DFT results

cobalt palladium silicide (CoPd2Si6) in P-3m1, in the unit cell of CoNi2Si6 / r²SCAN / room-temperature resistivity: 11.0 micro-ohm cm
intermetallic AuCu5 in P4/mmm / PBEsol / room-temperature resistivity: 2.6 micro-ohm cm
Ag2Ni3In in R-3m, on the lattice of Mg2Ni3In / PBEsol / room-temperature resistivity: 23.9 micro-ohm cm
MgTaPt2 in Pmm2 / PBEsol / room-temperature resistivity: 21.7 micro-ohm cm
intermetallic MgAl5 in P-6m2 / r²SCAN / room-temperature resistivity: 4.5 micro-ohm cm
Y3CuSi2Al3 in P-62m, in the unit cell of Y3CuGa2Al3 / PBEsol / room-temperature resistivity: 39.6 micro-ohm cm
Zr3IrRhNiAl3 in P-6 / PBEsol / room-temperature resistivity: 50.5 micro-ohm cm
delafossite PdCoO2 in R-3m, at 7.5 GPa / PBEsol / room-temperature resistivity: 3.6 micro-ohm cm; vs observed: PdCoO2 (delafossite, R-3m) at ambient pressure: resistivity 2.6 μΩ cm (in the basal plane, 300 K, transport)
W2NbMo5 in C2/m / r²SCAN / room-temperature resistivity: 4.8 micro-ohm cm
intermetallic ZrNbVW in F-43m, in the unit cell of TiNbVW / PBEsol / room-temperature resistivity: 20.9 micro-ohm cm
intermetallic Sc2RhZn3 in R-3m / r²SCAN / room-temperature resistivity: 39.2 micro-ohm cm
intermetallic LaScPt2Ga2 in P-3m1 / r²SCAN / room-temperature resistivity: 36.4 micro-ohm cm